{"compound": "orthorhombic ZrCl3", "space_group": "No. 59", "system": "element: Zr", "method": "r²SCAN+U+V (U and V by linear response)", "band gap by r2SCAN+U+V [eV]": 1.03}
{"compound": "cubic Cs2InCrCl6", "space_group": "No. 225", "system": "element: Cr", "method": "r²SCAN+U+V (U and V by linear response)", "band gap by r2SCAN+U+V [eV]": 1.58}
{"compound": "K3Cr4F12", "space_group": "R-3", "system": "element: Cr", "method": "r²SCAN+U+V (U and V by linear response)", "band gap by r2SCAN+U+V [eV]": 3.90}
{"compound": "scacchite (MnCl2)", "space_group": "R-3m", "system": "element: Mn", "method": "r²SCAN+U+V (U and V by linear response)", "band gap by r2SCAN+U+V [eV]": 4.84}
{"compound": "orthorhombic Fe2ClF5", "space_group": "No. 44", "system": "element: Fe", "method": "r²SCAN+U+V (U and V by linear response)", "band gap by r2SCAN+U+V [eV]": 3.42}
{"compound": "monoclinic Li3Fe3SbO8", "space_group": "No. 12", "method": "r²SCAN+U+V (U and V by linear response)", "band gap by r2SCAN+U+V [eV]": 2.63}
{"compound": "orthorhombic CrSbSe3", "space_group": "No. 62", "system": "element: Cr", "method": "r²SCAN+U+V (U and V by linear response)", "band gap by r2SCAN+U+V [eV]": 0.80, "measured": "band gap = 0.7 eV (polycrystal, resistivity against temperature)"}
{"compound": "hexagonal FrMnF3", "space_group": "No. 194", "system": "element: Mn", "method": "r²SCAN+U+V (U and V by linear response)", "band gap by r2SCAN+U+V [eV]": 4.63}
{"compound": "monoclinic RbCuCoF6", "space_group": "No. 15", "system": "element: Co", "method": "r²SCAN+U+V (U and V by linear response)", "band gap by r2SCAN+U+V [eV]": 3.55}
{"compound": "triclinic BeNi2F9", "space_group": "No. 1", "system": "element: Ni", "method": "r²SCAN+U+V (U and V by linear response)", "band gap by r2SCAN+U+V [eV]": 2.15}
{"compound": "monoclinic ScVO3", "space_group": "No. 9", "system": "element: V", "method": "r²SCAN+U+V (U and V by linear response)", "band gap by r2SCAN+U+V [eV]": 4.51}